| Crystal | Symmetry | Case | Method | Remark | Highest spin magnetic moment among all atomic sites [μB] | measured |
|---|---|---|---|---|---|---|
| Ag₂Te₃Mo₃O₁₆ | C2, no. 5 | point defect v_O× (site 3 of 8), supercell of 24 atoms | r²SCAN | doubtful: differences from other cells or methods may come from unequal k-meshes, smearings or other settings | 0.517 | - |
| Ni₅Mg₃O₈ | R3̄m, no. 166 | point defect Cr_Ni (site 1 of 3), 1 in every 10 substituted | GGA-PBEsol | not the ground state | 2.609 | - |
| V₄MgO₁₀ | P1̄, no. 2 | - | vdW-DF-cx | - | 0.883 | - |
| (1 0 0) CoTaZrSi₂ surface | I4̄m2, no. 119 | film thickness 3.8 Å | HSE12s | - | 1.950 | - |
| molybdenum (Mo) | - | (001)-oriented film, about 8 Å thick, with iron in place of the outermost molybdenum | GGA-PBEsol | - | 2.357 | - |
| (112̄0) WTi₆O₁₂ surface | R3̄, no. 148 | film thickness 9.0 Å | HSE12 | - | 0.755 | - |
| MnTl₂SiSe₄ | I4̄2m, no. 121 | - | HISS | not the ground state | 4.613 | - |
| (1 1 0) CoIrSc₂ surface | Fm3̄m, no. 225 | film thickness 6.7 Å | GGA-PBEsol | - | 0.000 | - |
| (0 0 1) UGeO₄ surface | I4₁/a, no. 88 | film thickness 8.2 Å | GGA-PBEsol | - | 2.099 | - |
| K2PtBr4 | P4/mmm | Te substituting for Br, 1 in 16 | r2SCANh | doubtful: the result may have an error that comes from the set-up or the analysis | 0.352 | - |
| (1 1 0) CoRuBaO₅ surface | C2/c, no. 15 | film thickness 10.4 Å | r²SCAN | doubtful | 2.677 | - |
| beta-aluminium titanate | Cmcm, no. 63 | point defect Sn_Al, 1 in every 12 substituted | r2SCAN-L | - | 0.290 | - |
| MnRhSe₄ | P1̄, no. 2 | - | HSE | - | 3.638 | - |
| (0 0 1) orthorhombic perovskite VScO₃ surface | - | film thickness 10.0 Å | GGA-PBEsol | - | 1.512 | - |
| NbOBrI2 | C2/m | Mo substituting for Nb, 1 in 6 | rVV10 | doubtful: the result may have an error that comes from the set-up or the analysis | 0.509 | - |
| SnMn₂F₆ | P3̄1m, no. 162 | - | r2SCAN+rVV10 | - | 4.435 | - |
| Mo₂Cu₃O₉ | P1̄, no. 2 | - | TASK | - | 0.655 | Mo2Cu3O9 (monoclinic P2_1/m, P21/m): ordered moment = 0.74 μB (for Cu, 1.6 K, neutron powder diffraction) |
| ordered RbCl₀.₇₅Br₀.₂₅ | I4/mmm, no. 139 | point defect S_Cl (site 1 of 2), 1 in every 15 substituted | HSE | doubtful | 0.870 | - |
| (1 0 0) copper(II) molybdate-III surface | - | film thickness 4.6 Å | r²SCAN | not the ground state; doubtful | 0.353 | - |
| post-perovskite NaZnF3 | Cmcm | neutral Na vacancy, 30-atom cell | SCAN+rVV10 | - | 0.068 | - |
| Ba₅Sb₄ | P2₁/c, no. 14 | point defect S_Sb (7-fold site), 1 in every 16 substituted | PBEsol+D3(BJ) | doubtful: differences from other cells or methods may come from unequal k-meshes, smearings or other settings | 0.000 | - |
| VHfO₄ | C2/m, no. 12 | - | vdW-DF-cx | - | 0.940 | - |
| Ba8AgAs5 | I-4 | Ge substituting for As (site 1 of 2), 20% Ge | WC | doubtful: differences from other cells or methods may come from unequal k-meshes, smearings or other settings | 0.710 | - |
| α-NiMoO4 | C2/m | - | MVS | - | 1.658 | ordered moment = 1.62 μB (for Ni, 1.5 K, neutron powder diffraction) |
| (0 1 0) CrSrBaO₄ surface | P2₁/m, no. 11 | film thickness 11.5 Å | r²SCAN | - | 1.571 | - |
| Mn₃ZnO₇ | R3̄, no. 148 | - | r²SCAN | not the ground state | 2.637 | - |
| Cu₃SrO₄ | Cmmm, no. 65 | - | BEEF-vdW | doubtful: the moment doesn't fit the electron count, so bands are partly filled on this k-mesh | 0.341 | - |
| BaYb2NiO5 | Immm | (100) surface, 7.4 Å film | GGA-PBEsol | doubtful: the cells may be in different spin or electronic states, so their differences needn't come from the stated change; 4f moments left out | 0.807 | - |
| FeRbS₂O₈ | P3̄, no. 147 | - | PBEsol+U | not the ground state | 4.285 | - |
| Fe₃Te₄ | R3̄, no. 148 | - | HSE | doubtful: the cells may be in different spin or electronic states, so their differences needn't come from the stated change | 2.981 | - |
| Zn₂SrF₆ | C2/m, no. 12 | point defect v_Zn×, supercell of 36 atoms | GGA-PBEsol | - | 0.224 | - |
| FeCu₂GeSe₄ | Fmm2, no. 42 | - | HSE | - | 3.433 | - |